Calculated properties

* monoclinic NiP2, structure from r2SCAN relaxation: LC-ωPBE calculated direct gap Eg^dir 5.80 eV [expt.: band gap 0.73 eV (optical absorption edge at room temperature)]
* B3HLiNaO8Si (space group P21/c): HSE06+D3 calculated Eg 7.31 eV
* B2 YMg (space group Pm-3m): revPBE a-axis lattice constant 3.837 Å [expt.: a = 3.796 Å (experiment quoted from Pearson's Handbook)]
* kagome metal Bi5CsTi3: r2SCAN bulk modulus B0 26 GPa
* HI3O9Sr (space group P21/c): r2SCAN a-axis lattice constant 7.085 Å, lattice constant b 16.100 Å, lattice parameter c 7.385 Å, ∠(a, c) 93.13 degrees
* tetragonal STl (space group I4/mcm): HSEsol a-axis lattice constant 7.748 Å, lattice parameter c 6.792 Å [expt.: a = 7.79, c = 6.8 Å (TlSe type (B37), tetragonal, X-ray diffraction)]
* hexagonal Br3La: r²SCAN+D3 heat of formation -2.31 eV/atom [expt.: formation enthalpy -904.3 kJ/mol (298.15 K, quoted from Cordfunke and Konings' critical assessment)]
* hexagonal InO3Y (space group P63cm): BLYP V/N 14.8 Å^3/atom [expt.: volume 13.86 Å³/atom (diffraction)]
* CsCl-type AlFe: vdW-DF-cx heat of formation -0.33 eV/atom [expt.: formation enthalpy -50 kJ/mol (B2)]
* TlAsS2 (space group P21/c), on the r2SCAN+rVV10 structure: evGW0 calculated direct gap Eg^dir 2.81 eV [expt.: band gap 2.25 eV (lorandite, single crystal, polarized optical spectroscopy)]
* Sm-211 (BaCuO5Sm2): RPBE (remark: of the electrons alone, at long wavelengths) refractive index 2.51, double refraction 0.456
* Heusler AlPd2Zr: revPBE heat of formation -0.80 eV/atom